We ran MS2 on monoclinic ordered In₀.₂Sc₀.₆Al₀.₂N (Cm) and found that its calculated minimum direct band gap is 1.810 eV.
When orthorhombic GeSb₂Se₂Te₂ (Imm2) is calculated with DFT (PBE), the a is 5.921 Å, the cell length b is 5.981 Å, the unit-cell edge length c is 12.04 Å, the theoretical density is 5.679 g/cm3 and the mean nearest-neighbour (NN) spacing is 2.732 Å.
We ran DFT (r2SCAN) on cubic elemental lead (Fm-3m) (pressurized to 3 GPa) and found that its atomic volume is 29.2 Å^3/atom. Experimentally, Pb (Fm-3m) at ambient pressure has a volume of 30.32 Å³/atom (diffraction).
When MgO (Fm-3m) (+3% uniaxial strain along [111]) is calculated with DFT (LDA), the atomic volume is 9.2 Å^3/atom. When unstrained MgO (Fm-3m) is measured, the volume is 9.34 Å³/atom (diffraction).
When rhombohedral Zr₂NO (R-3m) (pressurized to 7.5 GPa) is calculated with LAK, the N(E) within ~0.2 eV of EF is 0.362 states/eV per atom and the average electron speed at the Fermi level is 7.706 10⁵ m/s.
We ran PET-OMat-S (machine-learned potential) on B2 AgGd (Pm-3m) and found that its atomic volume is 25.0 Å^3/atom. As measured, it has a volume of 24.11 Å³/atom (diffraction).
We ran DFT (PBEsol) on orthorhombic ordered W₁.₅Mo₀.₅Ru (Amm2) and found that its N(E) within ~0.2 eV of EF is 0.820 states/eV per atom.
When ZrTiSi2 (Pmmn) (on the lattice of ZrTiGe2) is calculated with SCAN, the N(E) within ~0.2 eV of EF is 0.403 states/eV per atom.
We ran MS2 on trigonal SrAs₂O₆ (P-31m) and found that its electron band mass is 0.44 mₑ.
We ran DFT (PBEsol) on tetragonal Sc₂O₂Te (I4/mmm) and found that its lowest zone-center optical phonon frequency (negative if imaginary) is 65.17 cm^-1.
We ran PET-OMat-S (machine-learned potential) on trigonal ordered Ga₀.₅Al₀.₅N (P3m1) (-0.5% (0001) biaxial strain) and found that its atomic volume is 11.1 Å^3/atom.
When magnesite (magnesium carbonate) is calculated with MACE-MPA-0 (machine-learned potential), the incompressibility is 107 GPa. Experiment gives it a bulk modulus of 114 GPa (Voigt-Reuss-Hill average of ultrasonic constants).
We ran DFT (PBEsol) on ilmenite-type lithium metaarsenate (+0.8% (0001) biaxial strain) and found that its E_strain is 1.323 meV atom⁻¹ and its half-trace of the in-plane stress tensor (compression negative) is 3.220 GPa.
When trigonal ordered Ge₁.₅Si₁.₅N₄ (P31c) (+3% (0001) biaxial strain) is calculated with DFT (r2SCAN), the atomic volume is 11.8 Å^3/atom.
When trigonal ordered Hg₀.₇₅Zn₀.₂₅S₀.₅Se₀.₅ (P3m1) is calculated with Stillinger-Weber (force field), the VRH shear modulus G is 23.96 GPa, the polycrystalline Young's modulus (Hill) is 64.03 GPa, the stiffness matrix element C11 is 98.77 GPa, the stiffness matrix element C12 is 51.26 GPa, the stiffness matrix element C13 is 45.29 GPa and the stiffness matrix element C33 is 104.6 GPa.
When tetragonal NiCoB₂ (P4/mmm) is calculated with DFT (PBE) (remark: doubtful: it includes the strain energy of another functional's geometry), the E_f is 0.00 eV/atom.